First-principles data

| Compound | Symmetry | Case | Theory | V/N [Å³ per atom] | experimental value |
|---|---|---|---|---|---|
| GeSiN₂O | Cc | - | r2SCAN | 13 | - |
| Pt₂Cu₅Ni intermetallic | I4/mmm | - | EAM (force field) | 12 | - |
| B₂PAs | I4̄2d | - | PET-OMAD-S (machine-learned potential) | 13 | - |
| LaScAu₂Ga₂ intermetallic | C2/m | - | PET-MAD-S 1.6 (machine-learned potential) | 21 | - |
| ordered BiSeI₀.₂₅Br₀.₅Cl₀.₂₅ | Cm | - | optPBE-vdW | 34 | - |
| MoRu₂Al intermetallic | P4/mmm | - | PET-OMAD-S (machine-learned potential) | 14 | - |
| HfCu₃ intermetallic | Pm3̄m | - | HSE06 | 15 | - |
| rock-salt BeTe | - | - | PBEsol | 19 | - |
| ordered CsIn₀.₅Ga₀.₅H₂ | Amm2 | - | PET-OMAD-S+D3(BJ) (machine-learned potential) | 22 | - |
| HfPdNi₂Ge₂ (hafnium palladium nickel germanide) | P4mm | (001) plane strained biaxially by +1% | r2SCAN | 15 | - |
| ordered Mg₀.₅Zn₀.₅Se | P4̄m2 | (001) plane strained biaxially by +0.75% | r2SCAN | 25 | - |
| ordered Cd₀.₃₇₅Hg₀.₂₅Zn₀.₃₇₅S | P3m1 | - | Stillinger-Weber (force field) | 23 | - |
| zinc-blende CdS | - | +0.75% strain applied along the [111] axis | vdW-DF2 | 28 | unstrained CdS (F-43m): volume 24.81 Å³/atom (diffraction) |
| PdTl₂Cl₆ (palladium thallium chloride) | Fm3̄m | - | r2SCAN | 26 | - |
| Hg3As2Br2 | P-1 | - | HSE06+D3 | 31 | - |
| ordered Cs₀.₅K₀.₅AgTe | P3̄m1 | - | SevenNet-0+D3(BJ) (machine-learned potential) | 33 | - |